Simulation summary

Compound & Symmetry & Case & experiment & Theory & Remark & Result \\
\hline
tetragonal Ga2AlP3 & I-4m2 & - & - & mBJ & doubtful & conduction-band effective mass 0.42 m₀ \\
TiNb & P3m1 & - & - & rev-vdW-DF2 & doubtful: it includes the strain energy of another functional's geometry & ΔE_f 0.2 eV/atom \\
tetragonal AlBiLa2O6 & P4/mmm & - & - & r2SCAN meta-GGA & doubtful: it includes the strain energy of another functional's geometry & ΔE_f -2.6 eV/atom \\
Cu2InGaO4 & P2/m & on the lattice of Cu2InAlO4 & - & DFT (PBEsol) & doubtful & low-frequency dielectric constant 9 \\
orthorhombic Hf7ZrSi8 & Pmmm & - & - & MS2 & doubtful: it includes the strain energy of another functional's geometry & ΔE_f -0.4 eV/atom \\
monoclinic Sn2Au2Ag3Pd & Pm & -0.5% biaxial strain parallel to (010) & - & DFT-LDA & - & DOS within ~0.2 eV of E_F 0.307 states/eV per atom \\
cubic GaK2BO4 & F-43m & - & - & r2SCAN meta-GGA & - & a-axis lattice constant 7.547 Å; density 3.441 g/cm³; average distance from each atom to its closest neighbor 1.927 Å; minimum distance from O to its nearest neighbors 1.471 Å; longest O–neighbour distance in the first coordination sphere 1.471 Å \\
rock-salt LaSb & Fm-3m & -2% biaxial strain in the (001) plane & unstrained LaSb (NaCl type, Fm-3m): band gap = 0 eV (a metal, no gap) & WC+SOC & - & calculated energy gap 0.0 eV \\
orthorhombic WNbSe4 & Cmmm & - & - & DFT (PBE) & - & volume 23 Å³/atom \\
cubic Co7Zr4Ge6 & Im-3m & - & - & DFT (PBEsol) & - & ΔE_f -0.7 eV/atom \\
CdZnO2 & Pmc21 & +1.5% biaxial strain in the (010) plane & - & DFT (PBEsol) & - & longest Cd–neighbour distance in the first coordination sphere 2.223 Å; out-of-plane strain normal to (010) -1.934 % \\
trigonal HfSTe & P3m1 & - & - & PBE+D3(BJ) & - & DOS within ~0.2 eV of E_F 0.227 states/eV per atom; average band velocity magnitude at E_F 3.901 10⁵ m/s; free-carrier plasma energy averaged over all directions 1.963 eV; intraband plasma frequency ω_p (E ∥ ab) 2.359 eV; ρ × λ (directional average) 55.24 10⁻¹⁶ Ω m²; basal-plane ρλ 39.54 10⁻¹⁶ Ω m² \\
monoclinic PtVTe4 & P2/m & -1.2% biaxial strain parallel to (001) & - & DFT (PBEsol) & - & DOS within ~0.2 eV of E_F 0.564 states/eV per atom; spin polarization ratio near the Fermi energy 43.89 %; highest spin moment of any atom 1.555 Bohr magnetons; strain energy 1.359 meV atom⁻¹; average in-plane stress (tensile positive) -0.722 GPa \\
NaBaNbBiO6 & F-43m & - & - & r2SCAN meta-GGA & - & volume 15 Å³/atom \\
alpha-germanium telluride & R3m & -1.5% biaxial strain parallel to (0001) & unstrained GeTe (Fm-3m): volume = 27.16 Å³/atom (diffraction) & DFT (PBEsol) & - & volume 26 Å³/atom \\
dhcp cobalt & P6_3/mmc & - & - & DFT (PBEsol) & without LO-TO splitting & top zone-centre optical mode 256 1/cm \\
rhombohedral AlInSc2O6 & R3 & 4 GPa & - & HSE03 & - & calculated minimum direct band gap 5.508 eV \\
monoclinic SnSi2O6 & C2 & under +5.4% shear between [001] and [010] & - & PBE0@PBE & - & calculated energy gap 5.9 eV \\
RuSi2 & Fm-3m & on the lattice of CoSi2 & - & DFT (PBEsol) & without LO-TO splitting & top zone-centre optical mode 401 1/cm \\
orthorhombic SiGe & Pmma & +2.4% [001] uniaxial strain & - & Tersoff (force field) & - & strain energy 3.982 meV atom⁻¹; stress along the uniaxial loading direction (positive for tension) 2.518 GPa \\
rhombohedral silver sulfide bromide (Ag3SBr) & R32 & - & - & optB88-vdW & doubtful: it includes the strain energy of another functional's geometry & ΔE_f -0.2 eV/atom \\
trigonal Ge5Si3 & P3m1 & +2% biaxial strain parallel to (0001) & - & DFT (PBE) & - & volume 23 Å³/atom \\
B3P2N & Cmc21 & - & - & PET-OMAD-S (machine-learned potential) & - & ΔE_f -0.5 eV/atom \\
tetragonal Ni5PdFeMn & P4/mmm & -2.25% biaxial strain parallel to (001) & - & DFT (PBEsol) & - & a-axis lattice constant 3.497 Å; unit-cell edge length c 7.264 Å; density 9.544 g/cm³; average distance from each atom to its closest neighbor 2.473 Å; minimum distance from Mn to its nearest neighbors 2.473 Å; longest Mn–neighbour distance in the first coordination sphere 2.488 Å \\
trigonal InBNSb & P3m1 & - & - & DFT (PBEsol) & - & bulk modulus K 97 GPa \\
Cd8SSeTe6 & Pmm2 & +1% biaxial strain in the (100) plane & - & DFT (PBE) & - & strain energy 1.223 meV atom⁻¹; average in-plane stress (tensile positive) 0.650 GPa \\
trigonal YLuO3 & P3m1 & +2% biaxial strain parallel to (0001) & - & SCAN & - & calculated minimum direct band gap 4.976 eV \\
orthorhombic AlInAsP & Pmm2 & +2% [100] uniaxial strain & - & DFT (PBE) & - & strain energy 2.800 meV atom⁻¹; stress along the uniaxial loading direction (positive for tension) 1.806 GPa \\
trigonal In5Cu6Ag & P3m1 & 2 GPa & - & MACE-MPA-0 (machine-learned potential) & - & volume 18 Å³/atom \\
rhombohedral WSiC2 & R3m & uniaxial ε_[0001] = +2.25%, ε_⊥ = 0 & - & DFT (PBEsol) & - & DOS within ~0.2 eV of E_F 0.401 states/eV per atom; average band velocity magnitude at E_F 3.412 10⁵ m/s \\
orthorhombic HgCdBr2I2 & Pmm2 & - & - & PBE+D3(BJ)+SOC & - & volume 36 Å³/atom \\
tetragonal Ni2BaPAs & P4mm & - & - & MACE-MPA-0 (machine-learned potential) & - & elastic modulus C44 41.54 GPa \\